Simulation summary

## beta-UO₄H₂
r2SCAN+rVV10 results
rigidity modulus: 18 GPa
Young's modulus E: 46 GPa

## Cd4Ti8N7 (P4mm)
r²SCAN results
theoretical density: 6.47 g/cm3
decomposition energy ΔEd (compound minus competing phases): 87 meV atom⁻¹
cohesive energy: 5.36 eV atom⁻¹
D(EF): 0.40 per eV per atom

## trigonal V₄SrBaN₈ (P3̄1m)
r²SCAN results
theoretical density: 4.35 g/cm3
decomposition energy ΔEd (compound minus competing phases): -34 meV atom⁻¹
cohesive energy: 5.54 eV atom⁻¹

## tetragonal GaMo₂Si₃ (P4mm)
r²SCAN results
net magnetic moment μ: 0.00 μB/atom

## Y2ReIr3 (R-3m), (21-31) surface
r²SCAN results
work function φ: 3.55 eV

## orthorhombic Y₂CaO₄ (Pnma)
r²SCAN results
cell volume per atom: 13.8 A^3/atom

## orthorhombic ScSbO₄ (Pnc2)
r2SCAN+rVV10 results
CB to CB+1 separation ΔE at the CBM k-point: 2.37 eV
minimum splitting between the top two valence bands near the VBM: 0.00 eV
effective hole mass mh* along the direction of smallest mass: 2.26 mₑ
hole effective mass in the heaviest direction: 15.15 mₑ
abs(Ev↑ − Ev↓): 0.00 eV
vertical energy spacing from the valence band edge to the next band below: 0.23 eV

## (102̄) monoclinic HfMgAc₂Te₆ surface (P2₁/c)
r2SCAN+rVV10 results
E_surf: 0.59 J/m2

## monoclinic Sn₄ZrGaLuO₁₃ (C2/m)
HSE results
enthalpy of formation: -2.21 eV atom⁻¹

## Cu2MgSiSe2S2 (C2)
r²SCAN results
enthalpy of formation: -0.74 eV atom⁻¹

## Er3As5O12 (P1)
r²SCAN results
enthalpy of formation: -2.36 eV atom⁻¹

## orthorhombic NbAg₂RbS₄ (I222)
r2SCAN+rVV10 results
net magnetic moment μ: 0.00 μB/atom

## orthorhombic Zr₄BN (Imma)
GGA-PBEsol results
cell volume per atom: 17.1 A^3/atom

## rhombohedral Sn₂InSb (R3m)
r2SCAN+rVV10 results
net magnetic moment μ: 0.00 μB/atom

## MnP-type ZrTe
r²SCAN results
enthalpy of formation: -1.01 eV atom⁻¹

## orthorhombic VUO₅ (Pbcm)
r2SCAN+U results
cell volume per atom: 13.2 A^3/atom
observed: volume 13.01 Å³/atom (diffraction)

## Ni5SiBi (Cmcm)
LDA results
theoretical density: 9.65 g/cm3
D(EF): 0.80 per eV per atom

## CsInF3 (Fm-3m)
r²SCAN results
theoretical density: 4.89 g/cm3
decomposition energy ΔEd (compound minus competing phases): 43 meV atom⁻¹
cohesive energy: 3.87 eV atom⁻¹

## orthorhombic Ag₂BaSiO₄ (I222)
r2SCANh results
net magnetic moment μ: 0.00 μB/atom

## rhombohedral Hf₃Au₄O₈ (R3̄m)
r²SCAN results
net magnetic moment μ: 0.00 μB/atom

## rhombohedral Zr₇LaKO₁₆ (R3)
r²SCAN results
theoretical density: 5.57 g/cm3
decomposition energy ΔEd (compound minus competing phases): 8 meV atom⁻¹
cohesive energy: 7.23 eV atom⁻¹

## (100) orthorhombic Si₅O₄N₄ surface (Pmc2₁)
r²SCAN results
E_surf: 2.38 J/m2

## monoclinic ScCu₂O₄ (C2/c)
r2SCAN+U results
largest atomic magnetic moment: 0.63 μ_B
saturation magnetisation μ_0M_s: 0.00 T
energy gain of the FM state over the most stable alternative spin configuration: -5 meV per magnetic atom

## NiB (Pnma)
r²SCAN results
rigidity modulus: 123 GPa
Young's modulus E: 321 GPa

## rhombohedral IrB₆O₁₂ (R3̄)
r2SCAN+rVV10 results
theoretical density: 3.38 g/cm3
decomposition energy ΔEd (compound minus competing phases): 140 meV atom⁻¹
cohesive energy: 6.25 eV atom⁻¹

## monoclinic V₂HgO₆ (C2/m)
r2SCAN+D4 results
net magnetic moment μ: 0.00 μB/atom

## cubic TiPbO₃ (Pm3̄m)
HSE results
calculated band gap Eg: 2.73 eV

## tetragonal TlS₂ (I4/mcm)
r2SCAN+rVV10 results
enthalpy of formation: -0.20 eV atom⁻¹

## CsK2Sc9Te12 (P-31m)
r2SCAN+rVV10 results
cell volume per atom: 29.5 A^3/atom

## monoclinic HfC₂O₆ (P2₁/c)
r²SCAN results
decomposition energy ΔEd (compound minus competing phases): 10 meV atom⁻¹

## monoclinic Co₃FeSb₄ (C2/m)
r²SCAN results
remark: the magnetic order is undecided
net magnetic moment μ: 0.00 μB/atom

## (210) tetragonal Pt₃IrSi₂ surface (P4̄m2)
r²SCAN results
E_surf: 2.18 J/m2